Calculations on 2H-gallium(III) antimonide with r2SCAN (remark: without LO-TO splitting) yield a top zone-centre optical mode of 227 cm⁻¹. When GaSb (F-43m) is measured, the highest zone-centre phonon is 226 cm⁻¹ (by Raman scattering, on a bulk sample). Calculations on Ba2NbO6Zr (space group P4/mmm, No. 123) ((100) plane strained biaxially by -4.5%) with PBEsol yield a lattice parameter c of 7.913 angstrom, a calculated density of 6.929 g cm⁻³, a nearest-neighbor distance averaged over all atoms of 2.155 angstrom, a shortest Zr–X distance (X in the first shell) of 1.974 angstrom, a distance from Zr to its farthest first-shell neighbor of 2.128 angstrom and an out-of-plane strain ε_⊥ for the (100) orientation of 2.950 %. With PBE, we obtain for InCuSc2O4 (space group P-6m2) (on the lattice of InCuGa2O4) a nearest-neighbor distance averaged over all atoms of 1.985 angstrom and a ⟨d_NN⟩ (Sc site, 6-fold coordination) of 2.058 angstrom. Calculations on Mo2NbSe8W (space group Pmm2, No. 25) ((010) plane strained biaxially by -0.8%) with PBE+D3(BJ) yield a computed bandgap energy of 0.00 eV. Calculations on MgGaCH (space group P4/mmm, No. 123) with PBEsol yield an elastic tensor component C33 of 222.0 GPa and an elastic tensor component C44 of 53.33 GPa. With PBE, we obtain for hafnium(IV) telluride (HfTe2) (space group Fd-3m, No. 227) a wavenumber of the lowest-lying optical phonon at the Brillouin zone centre (negative if imaginary) of 49.95 cm⁻¹. Calculations on Ca2Zr2SSe5 (space group Amm2) with SevenNet-l3i5 (machine-learned potential) yield a wavenumber of the lowest-lying optical phonon at the Brillouin zone centre (negative if imaginary) of -95.77 cm⁻¹. With HSE06, we obtain for LuO8ScTa2 (space group Imm2, No. 44) a computed bandgap energy of 4.67 eV. Calculations on ordered ZnS0.75Se0.25 (space group Pm, No. 6) (uniaxial [001] strain of +0.75%) with r2SCAN yield a distance from S to its farthest first-shell neighbor of 2.358 angstrom and an average transverse strain of -0.211 %. Calculations on aluminium nitride (AlN) with HSE06+D4 yield a computed bandgap energy of 5.38 eV. In experiments on it, the band gap is 6.2 eV (wurtzite, 300 K, direct). With PBE, we obtain for Hf3Ni2Si3 (space group Cmcm) (+2% biaxial strain in the (001) plane) a volume of 15.8 Å³/atom. When unstrained Hf3Ni2Si3 (Cmcm) is measured, the volume is 15.35 Å³/atom (diffraction). With PET-MAD-S 1.6 (machine-learned potential), we obtain for As3B2Ga4N3 (space group Cm, No. 8) a wavenumber of the lowest-lying optical phonon at the Brillouin zone centre (negative if imaginary) of -70.41 cm⁻¹. Calculations on a 2D sheet of ReSe4W (strained +3.6% along both in-plane axes) with r2SCAN yield a work function Φ of 5.05 eV. With LDA, we obtain for Y3Sc2GaN6 (space group Cm) (remark: doubtful: it includes the strain energy of another functional's geometry) a ΔE_f of -1.85 eV per atom. With r2SCAN, we obtain for Co3Cu5 (space group P-6m2, No. 187) (with the lattice vectors of Cu5Al3) a magnetic moment of 0.74 μB/atom. With PBE, we obtain for GaInS3 (space group C2/m, No. 12) ((100) plane strained biaxially by -1%) an elastic strain energy of 0.863 meV per atom and a mean in-plane stress (negative in compression) of -0.616 GPa. With PBE, we obtain for ordered In0.75Ga0.25N (space group Pm, No. 6) ((001) plane strained biaxially by -0.75%) an elastic strain energy of 1.307 meV per atom and a mean in-plane stress (negative in compression) of -1.758 GPa. With PBEsol, we obtain for ordered Mg0.5Zn0.5O (space group Pmm2, No. 25) (P-4m2 atomic arrangement) a volume of 11.8 Å³/atom. With PBEsol, we obtain for ordered Hf0.5Ti0.5MoSi2 (space group Pm, No. 6) (remark: doubtful) a DOS near E_F (about ±0.2 eV) of 0.340 states/eV per atom. With LDA+U, we obtain for Sb2MnFeO6 (space group R3) (remark: not the ground state) a maximum site-projected spin moment of 3.450 Bohr magnetons. With PBEsol, we obtain for K3O12W4 (space group Im-3m, No. 229) a DOS near E_F (about ±0.4 eV) of 0.174 states/eV per atom. Calculations on Co3Mn3Sn2 (space group P4mm, No. 99) (uniaxial [100] strain of +0.75%) with PBEsol (remark: not the ground state) yield a volume of 13.2 Å³/atom. With rigid-ion Morse (force field), we obtain for Mg2SnSiO6 (space group R3) (remark: without LO-TO splitting) a top zone-centre optical mode of 830 cm⁻¹. Calculations on iron palladium (FePd) (space group R-3m, No. 166) with PET-OMat-S (machine-learned potential) yield a VRH shear modulus G of 62.03 GPa, a Hill-averaged Young's modulus of 164.6 GPa, an elastic tensor component C11 of 241.2 GPa, an elastic tensor component C12 of 122.0 GPa, an elastic tensor component C13 of 97.70 GPa and an elastic tensor component C33 of 311.4 GPa.